1. monoclinic ordered Sc0.125In0.5Al0.375N (Pm, no. 6): PET-OMAD-S+D3(BJ) (machine-learned potential) bulk modulus B0 160 GPa
2. monoclinic Sc5GaN6 (C2/m, no. 12), in the Sc5InN6 lattice: PBEsol bulk modulus B0 175 GPa
3. In5As3Sb2 (I-4m2): PBEsol bulk modulus B0 50 GPa
4. orthorhombic Co2PtNi (Pmmm, no. 47): PET-OMat-S (machine-learned potential) bulk modulus B0 180 GPa
5. tetragonal Sc3Y2N5 (I4/mmm, no. 139): MACE-MPA-0 (machine-learned potential) bulk modulus B0 181 GPa
6. TiMoN (I-4m2): PET-MAD-S 1.6 (machine-learned potential) bulk modulus B0 236 GPa
7. Fe (Fm-3m): PET-OMat-S (machine-learned potential) bulk modulus B0 109 GPa; vs experiment: Fe (Im-3m): bulk modulus 160 GPa (approximate value)
8. tetragonal NbAs (I41md, no. 109): r2SCAN bulk modulus B0 171 GPa; vs experiment: bulk modulus 180 GPa (tetragonal, high-pressure XRD)